Task: estimate the PBEsol result for Ag7Ge in Fm-3m, #225 (+1% (001) biaxial strain).
Answer: volume per atom 16.8 Å³/atom

Task: estimate the PET-OMat-S (machine-learned potential) result for Ga5RuU in P4/mmm, #123 (ε_[001] = +1.6%, uniaxial).
Answer: volume per atom 18.4 Å³/atom

Q: What does r2SCAN give for ordered Al2Te0.75Se0.25 in Amm2, #38 (remark: doubtful: it relaxed to a cell whose proportions differ from the given one's by over 8%)?
A: The volume per atom is 23.2 Å³/atom.

Q: What does r2SCAN give for Ga3AlPSb3 in R3m (+0.5% biaxial strain in the (0001) plane)?
A: The volume per atom is 27.0 Å³/atom.

Task: estimate the PBEsol result for Ga5N3As2 in I4/mmm.
Answer: volume per atom 13.9 Å³/atom

Task: estimate the r2SCAN result for Mo2Au in I4/mmm (at 15 GPa).
Answer: volume per atom 15.3 Å³/atom

Q: What does PBEsol give for delafossite CuO2Y in R-3m, #166 (-2.4% (10-10) biaxial strain)?
A: The volume per atom is 14.6 Å³/atom.

Task: estimate the r2SCAN result for F6MgMn in Fm-3m, #225 (parallel spin alignment).
Answer: volume per atom 13.4 Å³/atom

In experiments on CuAl (C2/m), the volume is 14.03 Å³/atom (diffraction).
Q: What does PBEsol give for CuAl in P-6m2?
A: The volume per atom is 15.4 Å³/atom.

Q: What does r2SCAN give for MgLiCuSnSTe3 in P1?
A: The volume per atom is 28.4 Å³/atom.

Q: What does rev-vdW-DF2 give for ordered Hf0.75Zr0.25S2 in P2/m, #10?
A: The volume per atom is 22.9 Å³/atom.

Task: estimate the SevenNet-0 (machine-learned potential) result for Hf7Mo in P4/mmm, #123.
Answer: volume per atom 21.5 Å³/atom

Q: What does r2SCAN give for CGe10Si in Cm, #8 (pressure: 2 GPa)?
A: The volume per atom is 20.1 Å³/atom.

Q: What does PET-MAD-S 1.6+D3(BJ) (machine-learned potential) give for Cd5Hg2STe6 in Cm, #8 (+2.4% (001) biaxial strain)?
A: The volume per atom is 33.6 Å³/atom.

Task: estimate the PBEsol result for AlFe4Hf in F-43m, #216 (parallel spin alignment).
Answer: volume per atom 12.6 Å³/atom

Q: What does LDA give for NbSi in Cmmm, #65?
A: The volume per atom is 15.2 Å³/atom.